{"compound": "Sb3Cl14Br", "space_group": "I4/m", "system": "with the lattice vectors of P3Cl14Br", "method": "hybrid DFT (HSE06)", "calculated lowest direct bandgap [eV]": 1.602}
{"compound": "ZnIn2GeO6", "space_group": "P-3m1", "method": "HSE06+D3(BJ)", "calculated lowest direct bandgap [eV]": 0.532}
{"compound": "Zr3Sn2S3Se7", "space_group": "P3m1", "method": "rev-vdW-DF2", "calculated lowest direct bandgap [eV]": 0.766}
{"compound": "rhombohedral perovskite BiAlO3", "system": "(11-20) biaxial strain, ε = +1%", "method": "hybrid DFT (HSE06)", "calculated lowest direct bandgap [eV]": 4.227}
{"compound": "SnZnSe2", "space_group": "P3m1", "method": "LDA (VWN)", "calculated lowest direct bandgap [eV]": 0.150}
{"compound": "stannite Cu2HgGeS4", "space_group": "I-42m", "system": "-1% uniaxial strain along [100]", "method": "PBEsol+SOC", "remark": "doubtful: the gap is so narrow that the bands may be crossed or inverted", "calculated lowest direct bandgap [eV]": 0.021, "measured": "unstrained Cu2HgGeS4 (high-temperature orthorhombic, Pmn21): band gap 1.6 eV"}
{"compound": "CdHfO3 (cadmium hafnate)", "space_group": "R-3", "system": "with the lattice vectors of ZnHfO3", "method": "DFT-PBEsol", "calculated lowest direct bandgap [eV]": 3.614}
{"compound": "inverse perovskite lithium barium hydride", "method": "DFT-PBEsol", "calculated lowest direct bandgap [eV]": 2.399}
{"compound": "MgC2 (magnesium acetylide)", "space_group": "P42/mnm", "method": "DFT (r2SCAN)", "calculated lowest direct bandgap [eV]": 3.187}
{"compound": "Hf3PtS7Se", "space_group": "P3m1", "method": "r2SCAN+D3(BJ)", "calculated lowest direct bandgap [eV]": 1.628}
{"compound": "MnGeO2", "space_group": "Cmc21", "system": "(010) biaxial strain, ε = -2%", "method": "SCAN+rVV10", "calculated lowest direct bandgap [eV]": 1.719}
{"compound": "LaYSiN2O2", "space_group": "P3m1", "method": "LAK", "calculated lowest direct bandgap [eV]": 1.762}
{"compound": "Sc2Te3", "space_group": "Fddd", "system": "+1.2% shear strain between [100] and [001]", "method": "SCAN0", "calculated lowest direct bandgap [eV]": 1.504}
{"compound": "LiZn2AlO4", "space_group": "I-42m", "method": "hybrid DFT (HSE06)", "calculated lowest direct bandgap [eV]": 4.304}
{"compound": "K4TlInCl6", "space_group": "C2/m", "system": "(010) in-plane biaxial strain of +1.5%, no out-of-plane cell relaxation", "method": "hybrid DFT (HSE06)", "calculated lowest direct bandgap [eV]": 4.391, "energy difference ΔE with respect to the unstrained lattice [meV per atom]": 1.777, "direction-averaged in-plane stress σip (positive for tension) [GPa]": 0.561}
{"compound": "C8H6Se2", "space_group": "P21/c", "method": "HSE06+D3", "calculated lowest direct bandgap [eV]": 3.341, "directionally averaged hole effective mass (harmonic mean) [m_e]": 2.955}
{"compound": "Cd3Be2STe4", "space_group": "Cm", "method": "hybrid DFT (HSE06)", "calculated lowest direct bandgap [eV]": 1.991}
{"compound": "Sc2GeO4", "space_group": "Fd-3m", "method": "PBE0", "calculated lowest direct bandgap [eV]": 4.248}
{"compound": "Cd2ZnS3", "space_group": "I4/mmm", "method": "DFT (r2SCAN)", "calculated lowest direct bandgap [eV]": 1.437}
{"compound": "C3H6N8O", "space_group": "P21/c", "system": "pressure: 2 GPa", "method": "HSE06+D3(BJ)", "calculated lowest direct bandgap [eV]": 4.218}
{"compound": "InNbO4", "space_group": "P2/c", "system": "+2% biaxial strain in the (001) plane", "method": "hybrid DFT (HSE06)", "calculated lowest direct bandgap [eV]": 4.902, "energy difference ΔE with respect to the unstrained lattice [meV per atom]": 7.604, "direction-averaged in-plane stress σip (positive for tension) [GPa]": 5.351}
{"compound": "BaCr2O5", "space_group": "Pmmn", "method": "hybrid DFT (HSE06)", "calculated lowest direct bandgap [eV]": 2.809, "directionally averaged hole effective mass (harmonic mean) [m_e]": 2.224, "largest on-site spin moment [μB]": 1.645}
{"compound": "K3AlF6 (potassium hexafluoroaluminate)", "space_group": "Fm-3m", "system": "(001) biaxial strain, ε = -2%", "method": "DFT (r2SCAN)", "calculated lowest direct bandgap [eV]": 7.619}
{"compound": "Rb4TeSSe4", "space_group": "Cm", "system": "+0.8% biaxial strain in the (100) plane", "method": "DD-RSH-CAM", "calculated lowest direct bandgap [eV]": 2.341}
{"compound": "Cd5HgS3TeSe2", "space_group": "Cm", "system": "(001) biaxial strain, ε = -0.8%", "method": "hybrid DFT (HSE06)", "calculated lowest direct bandgap [eV]": 1.063, "energy difference ΔE with respect to the unstrained lattice [meV per atom]": 0.931, "direction-averaged in-plane stress σip (positive for tension) [GPa]": -0.550}
{"compound": "CaV2O6 (calcium metavanadate)", "space_group": "C2/m", "system": "uniaxial [010] strain of -1%", "method": "MS0", "calculated lowest direct bandgap [eV]": 3.317}
{"compound": "P (phosphorus)", "space_group": "R-3m", "system": "uniaxial [0001] strain of -1.2%", "method": "PBE0", "calculated lowest direct bandgap [eV]": 4.715, "measured": "unstrained P (black phosphorus (orthorhombic), Cmce): band gap 0.33 eV (4.4 K, scanning tunneling spectroscopy)"}
{"compound": "ordered Mg0.5Zn0.5O", "space_group": "I-42d", "system": "(001) in-plane biaxial strain of +1.5%, no out-of-plane cell relaxation", "method": "hybrid DFT (HSE06)", "calculated lowest direct bandgap [eV]": 3.587, "directionally averaged hole effective mass (harmonic mean) [m_e]": 1.151, "measured": "Mg0.5Zn0.5O (alloy, P63mc): band gap 4.5 eV (film)"}
{"compound": "Mg2CuGaSe4", "space_group": "I-4", "system": "at 6 GPa", "method": "DD-r2SCANH", "calculated lowest direct bandgap [eV]": 2.870, "optical transition energy (median) [eV]": 7.401}
{"compound": "CsUO3Br", "space_group": "P21/m", "method": "hybrid DFT (HSE06)", "calculated lowest direct bandgap [eV]": 3.631}
{"compound": "B-Ta2O5", "space_group": "C2/c", "system": "+1.5% uniaxial strain along [100]", "method": "TM", "calculated lowest direct bandgap [eV]": 3.355, "measured": "unstrained Ta2O5 (Amm2): band gap 4.0 eV (powder, diffuse reflectance)"}
{"compound": "WMoSSe3", "space_group": "Pm", "system": "uniaxial [010] strain of +1.6%", "method": "DFT (LDA)", "calculated lowest direct bandgap [eV]": 1.236}